Simulation summary

Crystal	Symmetry	Case	measured	Method	Remark	Result
Sm$_{2}$ZnAl	#123	-	-	HSE	-	density of electronic states g(E) within roughly 0.2 eV on either side of the Fermi level 0.619 states/eV per atom; spin polarization near the Fermi level 22.75 %; largest on-site spin moment 5.305 μB
TiMo$_{3}$Si$_{2}$C$_{6}$	#156	under uniaxial strain of +1.5% in the [0001] direction, other dimensions fixed	-	r²SCAN	without LO-TO splitting	highest phonon wavenumber at q = 0 (without LO–TO splitting) 739 1/cm
K$_{4}$Pd$_{2}$S$_{3}$O$_{3}$	#8	-	-	r2SCAN+rVV10	-	average volume per atom 19 A^3/atom
InGa$_{2}$NAs$_{2}$	#44	[100]–[001] shear strain: +1.12%	-	mBEEF	-	density of electronic states g(E) within roughly 0.2 eV on either side of the Fermi level 0.044 states/eV per atom
Ga5PAs3Sb	R3m	-	-	AM05	-	average volume per atom 24 A^3/atom
Zr$_{4}$AlC$_{2}$Sb	#187	-	-	mBEEF	-	theoretical band gap 0.0 eV
Zn$_{2}$SiO$_{4}$ phase II	-	under 3 GPa	Zn2SiO4 (willemite, R-3) at ambient pressure: band gap 5.4 eV	HSE	-	theoretical band gap 4.9 eV
Na$_{3}$H$_{2}$F	#71	-	-	r²SCAN	-	ρ$_{calc}$ 1.900 g/cm3; average distance from each atom to its closest neighbor 2.339 Å; a-axis lattice constant 3.336 Å; lattice constant b 4.704 Å; length of lattice vector c 10.02 Å; mean distance between the sodium site and the 6 closest atoms 2.358 Å
In$_{4}$NSbAs$_{2}$	#6	-	-	HSE	-	average volume per atom 26 A^3/atom
Sr$_{3}$Mg$_{2}$Cu$_{2}$As$_{4}$	#164	-	-	HISS	-	theoretical band gap 1.3 eV
SnS	#36	under 4 GPa	SnS (Pnma) at ambient pressure: volume 24.54 Å³/atom (diffraction)	vdW-DF	-	average volume per atom 25 A^3/atom
Cs2PbBrCl2I	Imm2	-	-	r2SCAN+rVV10	doubtful: it includes the strain energy of another functional's geometry	enthalpy of formation -1.8 eV per atom
HfNbTa2Ge2	Cmcm	at 5 GPa	-	HSE	-	density of electronic states g(E) within roughly 0.4 eV on either side of the Fermi level 0.309 states/eV per atom
ScSbS$_{3}$	#161	-	-	PET-OMat-S (machine-learned potential)	-	enthalpy of formation -1.0 eV per atom
In3GaTe2S2	Cm	-	-	rVV10	doubtful: the gap is so narrow that the bands may be inverted	m$_{h}$* (harmonic average over directions) 0.317 m0
CaRhAl$_{5}$	#123	-	-	SevenNet-l3i5 (machine-learned potential)	-	elastic tensor component C$_{44}$ 42.36 GPa; ν$_{H}$ 0.304; longitudinal wave velocity of the polycrystalline aggregate 6.040 km s⁻¹; transverse sound velocity v$_{t}$ of the polycrystalline aggregate 3.203 km s⁻¹; Debye temperature Θ$_{D}$ from the average sound velocity 402.2 K